Calculated properties

crystal  symmetry  system  functional  remark  result  measured
Pb5Sn4Te10  C2/m  (001) surface  r2SCAN  -  surface energy 0.17 J/m²  -
GaAs: GaAs with 2 N and 1 H added, and 2 As and 1 Ga removed, in charge state −2, structure 792514  -  -  Ours   (PBEsol)  -  E − E_initial 0.78 eV  -
(10-10) AlScCO surface  P6_3mc, no. 186  -  DD-RSH-CAM, with the vacuum from r²SCAN+rVV10  -  DD-RSH-CAM ionization potential 4.48 eV; EA (DD-RSH-CAM) 1.99 eV  -
(10-10) Rh9Ba2B6 surface  P6/mmm, no. 191  -  r2SCAN  -  surface energy 1.57 J/m²  -
Rb3Cu8S6  C2/m  -  PET-MAD corrected by r²SCAN, by classical dynamics  an upper limit  logarithm of the copper tracer diffusion coefficient D* (or its upper limit) in the pristine crystal at 600 K -6.60 log₁₀ of cm²/s  -
thallium(I) carbonate  C2/m, no. 12  -  r²SCAN+rVV10  -  ρ_calc 7.60 g/cc; formation energy with respect to competing phases -170 meV atom⁻¹; cohesive energy (E_coh) 4.74 eV per atom  density 7.11 g/cm³ (monoclinic, 298 K)
H3C–Si–O–Si(NH)–OH dimers  -  -  Quantum ESPRESSO (PBE, equivalent core)  -  N 1s XPS peak shift -0.96 eV; ΔE_B(Si 2p) of the right atom 2.04 eV  -
GaPtCs  P4/nmm, no. 129  -  PBE  -  theoretical band gap E_g 0.00 eV  -
ThO  Fm-3m  (100) surface  r²SCAN+rVV10  -  electron work function 3.09 eV  -
Al2Cu8La2H  P2, no. 3  no spin  r2SCAN  -  ρ_calc 7.07 g/cc; cohesive energy (E_coh) 4.00 eV per atom; DOS(E_F) 0.432 per eV per atom  -
1:1:1 F/I/OLi-terminated Ge(111) surface (ε = −2%)  -  -  Ours   (LDA)  counted from the hydrogen-terminated face  additional surface stress -0.434 N/m  -
(10-11) NiLaAs surface  P-6m2, no. 187  no spin  PBE  -  surface energy 0.93 J/m²  -
NaBaHTe  P-6m2  (11-21) surface  r²SCAN+rVV10  may be polar  surface energy 0.67 J/m²  -
40% CuBr-alloyed CuI:Zn (N_Zn = 10^18.5 cm⁻³, T_growth = 200 °C, anion share = 0.8)  -  -  VASP (PBEsol with hybrid band edges)  -  log₁₀ of the hole density in cm⁻³ 18.09; base-10 logarithm of the compensating charge per cubic centimeter 17.38  -
HP-bismuth(III) oxide  P31c, no. 159  -  HSE06  -  theoretical lowest direct bandgap 2.63 eV  Bi2O3 (β, tetragonal, P-421c): band gap 2.58 eV
WCoBi3O9  P2_1, no. 4  -  r²SCAN+U  -  average volume per atom 13.3 Å³ per atom  -
(101) Zr11Te8 surface  P2/m, no. 10  -  r²SCAN+rVV10  -  electron work function 3.85 eV  -
Ga2NiLa  Cmcm, no. 63  -  r2SCAN  -  average volume per atom 19.8 Å³ per atom  -
(11-23) Be6Ni12Ba surface  R-3m, no. 166  no spin  r2SCAN  -  electron work function 4.23 eV  -
Lu3O3SCl  R-3m, no. 166  gap: HSE06, wavelength: 589, thickness: 500  r²SCAN+rVV10 with independent particles and HSE06's gap, where absorption reaches 1 per μm  0.59 eV above the gap  E(α = 1 μm⁻¹) 4.94 eV  -
Lu3Pd4  R-3  -  r2SCAN  -  enthalpy of formation -0.97 eV per atom  -
BiBa3BO3  P-42_1m, no. 113  -  r²SCAN+rVV10  -  average volume per atom 24.6 Å³ per atom  -
Bi2Ge3O9  P6_3/m, no. 176  -  r2SCAN  -  average volume per atom 15.0 Å³ per atom  volume 14.86 Å³/atom (diffraction)
AgLiF6  R-3, no. 148  -  r²SCAN+rVV10  -  enthalpy of formation -1.47 eV per atom  -
H3CO-Si(O)(O)-Si-PH2 dimer structure at ε = −0.5%  -  -  PBE  -  E_strain + E_steric 0.69 eV per dimer; ionization energy E_I 4.22 eV  -
Rb2Pt3Tl5  Fmmm  (001) surface  r2SCAN  -  surface energy 0.07 J/m²  -
PtPdSb2  P-3m1, no. 164  -  PBEsol  -  ρ_calc 11.10 g/cc; DOS(E_F) 0.51 per eV per atom  -
La3BiO4Se3  Amm2  -  r2SCAN  -  average volume per atom 20.8 Å³ per atom  -
RbSiHS  P2_1/m, no. 11  -  r2SCAN  -  enthalpy of formation -0.75 eV per atom  -
Cd2GeI6  R-3m, no. 166  -  DD-r²SCANH with spin-orbit coupling  -  theoretical band gap E_g 3.04 eV  -
ordered NiSn0.25Ge0.75  P2_1/m, no. 11  -  r2SCAN  -  theoretical band gap E_g 0.00 eV  -
Co2S  Fm-3m  (100) surface, no spin  PBE  -  electron work function 5.08 eV  -